Simulation summary

Cs$_{2}$Cu$_{2}$Br$_{5}$I (Fmm2), at the lattice parameters of Cs$_{2}$Au$_{2}$Br$_{5}$I / DFT (PBEsol) / calculated smallest direct gap 0.608 eV
Cd$_{2}$ZnS$_{2}$Se (I$\bar{4}$m2), ε$_{biax}$ = -1% in the (001) plane / PBE0@PBE / calculated smallest direct gap 2.705 eV
rock-salt ZnO (Fm-3m) / HSE06@PBE / calculated smallest direct gap 3.587 eV; vs expt.: ZnO (hexagonal, P63mc): band gap 3.3 eV
Sn$_{2}$Ge$_{3}$SeTe$_{4}$ (Cm) / HSE06@PBE / calculated smallest direct gap 0.517 eV
wurtzite SiGe, -2.4% axial strain in the [11$\bar{2}$0] direction / PBE0 / calculated smallest direct gap 1.793 eV
KNbO$_{3}$ (Pm$\bar{3}$m), at the lattice parameters of RbNbO$_{3}$ / HSE06 hybrid DFT / calculated smallest direct gap 3.173 eV
cubic PbTiO$_{3}$, relaxed from Pmmm / WC / calculated smallest direct gap 1.555 eV
SeS$_{2}$ (C2), +2% (010) biaxial strain, out-of-plane dimension fixed / DFT-LDA / calculated smallest direct gap 0.896 eV
B1 GaN, -4.5% (001) biaxial strain, out-of-plane dimension fixed / TASK / calculated smallest direct gap 4.363 eV; vs expt.: unstrained GaN (hexagonal, P63mc): band gap 3.5 eV (0 K)
Al$_{2}$Ga$_{2}$PSb$_{3}$ (Amm2) / DFT (PBEsol) (remark: doubtful: the gap is so narrow that the bands may be crossed or inverted) / calculated smallest direct gap 0.144 eV
diamond (C) / HSE03 / calculated smallest direct gap 6.776 eV; vs expt.: smallest direct gap 7.02 eV (diamond, single crystal, 295 K, reflectance)
BaSnZr2O6 (Pmm2), -1% biaxial strain in the (001) plane / PBE0@PBE / calculated smallest direct gap 4.959 eV
KLiTa2O6 (C2) / PBE0@PBE / calculated smallest direct gap 6.994 eV
InAl5N6 (P3m1), at 15 GPa / SCAN / calculated smallest direct gap 1.921 eV
LiNbO3-type MnTiO$_{3}$, ε$_{biax}$ = +1.5% in the (0001) plane / DFT (PBE) / calculated smallest direct gap 1.193 eV
CaZrO$_{2}$I$_{2}$ (P4mm), under 0.5 GPa pressure / HSE06@PBE / calculated smallest direct gap 3.613 eV
Sr$_{2}$Br$_{3}$I (P$\bar{6}$m2), ε$_{biax}$ = +2.25% in the (10$\bar{1}$0) plane / DFT (PBE) / calculated smallest direct gap 3.051 eV
ZnCdO$_{2}$ (Cm), +2% (010) biaxial strain, out-of-plane dimension fixed / DFT (PBE) (remark: doubtful: the gap is so narrow that the bands may be crossed or inverted) / calculated smallest direct gap 0.043 eV
Ag$_{2}$Se (Pn$\bar{3}$m), under 1.5 GPa pressure / PBE0@PBE / calculated smallest direct gap 3.418 eV; vs expt.: Ag2Se (P212121) at ambient pressure: band gap 0.2 eV (polycrystal)
anti-Ruddlesden-Popper Na$_{4}$OI$_{2}$ / r2SCAN meta-GGA / calculated smallest direct gap 3.040 eV
BaPbN2C2S2Cl2 (Pm), -1.6% uniaxial strain along [010] / revTPSS / calculated smallest direct gap 3.158 eV
SiSe$_{2}$ (P3$_{1}$21), ε$_{biax}$ = +1% in the (0001) plane / DFT (PBE) / calculated smallest direct gap 1.732 eV
InAlN$_{2}$ (P3m1), +1.5% axial strain in the [0001] direction / PBE0@PBE / calculated smallest direct gap 2.263 eV; vs expt.: Al0.5In0.5N (alloy, wurtzite, P63mc): optical gap 2.56 eV (film, sputtered on sapphire, degenerate n-type 10^20-10^21 cm-3, Burstein-Moss shifted)
Li$_{2}$TaNbO$_{6}$ (R$\bar{3}$), ε$_{biax}$ = +1% in the (0001) plane / HSE06@PBE / calculated smallest direct gap 4.792 eV